Calculated properties

Task: estimate the v2-sregTM result for Pt4SiGe3 (R3m) (on the lattice of Sn4SiGe3) (remark: doubtful: a control may not isolate what it is meant to, or may not be quite as described).
Answer: electronic density of states near the Fermi level (within about 0.2 eV) 0.290 states/eV per atom

Q: What does r2SCAN give for ScAgCd2 (Fm-3m)?
A: The electronic density of states near the Fermi level (within about 0.2 eV) is 0.430 states/eV per atom and the ⟨v_F⟩ is 5.874 10⁵ m/s.

Q: What does PBEsol+SOC give for Pt2B (P6_3/mmc) (biaxially strained by +2.25% in the (0001) plane, cell otherwise fixed)?
A: The electronic density of states near the Fermi level (within about 0.2 eV) is 0.573 states/eV per atom.

Q: What does HSE06 give for Sn2Pb3Si3 (Cmm2) (biaxially strained by -0.5% in the (001) plane)?
A: The electronic density of states near the Fermi level (within about 0.2 eV) is 0.085 states/eV per atom, the strain energy is 0.339 meV/atom and the ⟨σ_∥⟩ (tension positive) is -0.381 GPa.

Task: estimate the rVV10 result for 1T-NbTe2 (uniaxial strain ε = +1.5% along [11-20]).
Answer: electronic density of states near the Fermi level (within about 0.2 eV) 0.728 states/eV per atom, ⟨v_F⟩ 4.009 10⁵ m/s, strain energy 1.510 meV/atom and uniaxial stress (tension positive) 1.166 GPa

Task: estimate the AM05 result for TaWNb4 (Cmmm).
Answer: electronic density of states near the Fermi level (within about 0.2 eV) 1.156 states/eV per atom

Q: What does r2SCAN give for theta-Al2Cu (I4/mcm)?
A: The electronic density of states near the Fermi level (within about 0.2 eV) is 0.317 states/eV per atom, the shear modulus (VRH average) is 43.84 GPa, the Hill Young's modulus E_H is 116.6 GPa, the single-crystal elastic constant C11 is 189.1 GPa, the single-crystal elastic constant C12 is 85.73 GPa and the single-crystal elastic constant C13 is 68.71 GPa.
When Al2Cu (I4/mcm) is measured, the shear modulus is 41.4 GPa (4.2 K, ultrasonic pulse-echo) and the Young's modulus is 109.9 GPa (theta phase, 4.2 K, pulse-echo-overlap ultrasound).

Task: estimate the rMS-RPBEl result for GaB2Sb3 (P3m1).
Answer: electronic density of states near the Fermi level (within about 0.2 eV) 0.098 states/eV per atom